DFT results

At the PBEsol level, CuPN<sub>2</sub> [I-42d] shows a mean atomic volume of 9 Å³/atom.
According to GW (G0W0@HSE06), POCl<sub>3</sub> [Pmn2<sub>1</sub>] has a calculated band-gap energy of 8.9 eV.
At the PBEsol level, Mg<sub>2</sub>LaTaO<sub>6</sub> (magnesium lanthanum tantalum oxide) [R3] shows a C<sub>13</sub> of 67.59 GPa, a C<sub>33</sub> of 187.8 GPa, a C<sub>44</sub> of 56.82 GPa, a polycrystalline Poisson's ratio ν (Hill average) of 0.284, a polycrystalline longitudinal elastic wave velocity v<sub>l</sub> of 5.713 km/s and a transverse wave speed c<sub>T</sub> in a polycrystalline solid of 3.136 km/s.
At the PBEsol+DMFT level, the Li-Ta-Rh-Tl compound LiTaRhTl [F-43m] shows a max. long-lived d moment (PM state) of 0.000 μ_B and a highest instantaneous on-site magnetic moment of the d electrons of 1.223 μ_B.
At the r²SCAN level, CuCr<sub>5</sub>Se<sub>8</sub> (copper chromium selenide) [F-43m] (+2.4% biaxial strain in (001), no Poisson relaxation) shows a mean nearest-neighbour distance of 2.492 angstrom, a minimum distance from Cr to its nearest neighbors of 2.485 angstrom and a maximum first-shell Cr–neighbour separation r<sub>max</sub> of 2.595 angstrom.
According to r2SCAN+D3(BJ), Sc<sub>2</sub>CF<sub>2</sub> [R-3m] has a formation energy per atom of -2.7 eV/atom.
According to r²SCAN, CsTlIn2Cl4 [P2/m] (on the lattice of RbTlIn2Cl4) (remark: doubtful) has an average electron effective mass of 0.44 m0.
According to SCAN+rVV10, Rb<sub>2</sub>AgLuF<sub>6</sub> (rubidium silver lutetium fluoride) [Fm-3m] has a formation energy per atom of -3.2 eV/atom.
According to PBEsol, CaNb<sub>2</sub>S<sub>6</sub> (calcium niobium sulfide) [C2/m] (ε_[100] = -2%, uniaxial) has a mean atomic volume of 24 Å³/atom.
According to r²SCAN, SrNiO2 [P4/mmm] has a DOS within ~0.2 eV of E<sub>F</sub> of 0.467 states/eV per atom, a Fermi-surface average of v<sub>F</sub> of 2.928 10⁵ m/s, a spin polarisation of the electronic states near the Fermi level of -62.72 %, a C<sub>11</sub> of 114.2 GPa, a C<sub>12</sub> of 238.8 GPa and a C<sub>13</sub> of 58.81 GPa.
At the CHGNet 0.3.0+D3(BJ) (machine-learned potential) level, MgMoN<sub>2</sub> (magnesium molybdenum nitride) [P6<sub>3</sub>/mmc] (+1% strain along the [11-20] axis, no transverse cell relaxation) shows an energy relative to the unstrained structure of 1.085 meV per atom and a longitudinal stress in uniaxial tension (+) or compression (−) of 3.603 GPa.
At the HSE06 level, MnO (manganese monoxide) [R3m] (remark: not the ground state) shows a magnetic moment per atom of 2.5 Bohr magnetons per atom.
At the rMS-RPBEl level, V<sub>2</sub>MoTe<sub>6</sub> (vanadium molybdenum telluride) [C2/m] (+1.5% strain along the [100] axis, no transverse cell relaxation) (remark: doubtful) shows a DOS within ~0.2 eV of E<sub>F</sub> of 0.368 states/eV per atom.
At the HISS level, the Ti-Au compound TiAu<sub>3</sub> [Pm-3m] (remark: without LO-TO splitting) shows a highest optical phonon frequency at Γ of 187 1/cm.
Measurements on TiSe2 (P-3m1) at ambient pressure find a volume of 21.80 Å³/atom (diffraction). According to r2SCAN+D3(BJ), TiSe<sub>2</sub> (titanium diselenide) [R-3m] (P = 4 GPa) has a mean atomic volume of 22 Å³/atom.
At the PBEsol level, MnNi<sub>2</sub>Bi<sub>3</sub>S<sub>6</sub> (manganese nickel bismuth sulfide) [C2/m] shows a DOS within ~0.4 eV of E<sub>F</sub> of 0.645 states/eV per atom, a spin polarisation of the electronic states near the Fermi level of -26.10 % and a maximum local spin moment of 2.135 μ_B.
According to LDA, VS (vanadium monosulfide) [Pnma] (-1.6% (010) biaxial strain) has a DOS within ~0.2 eV of E<sub>F</sub> of 0.912 states/eV per atom.
According to HSEsol, V2NbIr3 [P4/mmm] has a C<sub>33</sub> of 503.5 GPa, a C<sub>44</sub> of 166.2 GPa, a polycrystalline Poisson's ratio ν (Hill average) of 0.317, a polycrystalline longitudinal elastic wave velocity v<sub>l</sub> of 5.672 km/s, a transverse wave speed c<sub>T</sub> in a polycrystalline solid of 2.938 km/s and a θ<sub>D</sub> from the mean sound velocity of 407.3 K.
Experimentally, unstrained Cu2ZnGeS4 (stannite, I-42m) has a band gap of 2.25 eV (300 K, direct). At the HSE06 level, stannite CZGS (ε_[001] = +2%, uniaxial) shows a calculated band-gap energy of 1.8 eV.
At the PBEsol level, wurtzite boron phosphide [P6<sub>3</sub>mc] (applied [1-100]–[11-20] shear of +4.5%) shows an orientationally averaged effective hole mass (harmonic average) of 0.358 m0, an energy relative to the unstrained structure of 12.77 meV per atom and a shear stress of 7.869 GPa.
At the SevenNet-l3i5 (machine-learned potential) level, Ag<sub>2</sub>ZnSiS<sub>4</sub> [I-4] (-4.5% (001) biaxial strain) shows a mean atomic volume of 21 Å³/atom.
At the r2SCAN+SOC level, Sn2BAs [Cmcm] shows a DOS within ~0.2 eV of E<sub>F</sub> of 0.410 states/eV per atom.
According to HSE06, MgZn<sub>5</sub>Se<sub>2</sub>Te<sub>4</sub> [P3m1] (+2.4% (0001) biaxial strain) has a lattice parameter along the a axis of 4.367 angstrom, a c of 20.82 angstrom, a density of 4.923 g cm⁻³, a mean nearest-neighbour distance of 2.604 angstrom, a minimum distance from Se to its nearest neighbors of 2.473 angstrom and a maximum first-shell Se–neighbour separation r<sub>max</sub> of 2.612 angstrom.
According to PET-OMAD-S (machine-learned potential), WSiC<sub>2</sub> [P6<sub>3</sub>mc] has a G<sub>H</sub> of 76.64 GPa, an E<sub>Hill</sub> of 206.6 GPa, a C<sub>11</sub> of 321.0 GPa, a C<sub>12</sub> of 141.4 GPa, a C<sub>13</sub> of 179.1 GPa and a C<sub>33</sub> of 424.7 GPa.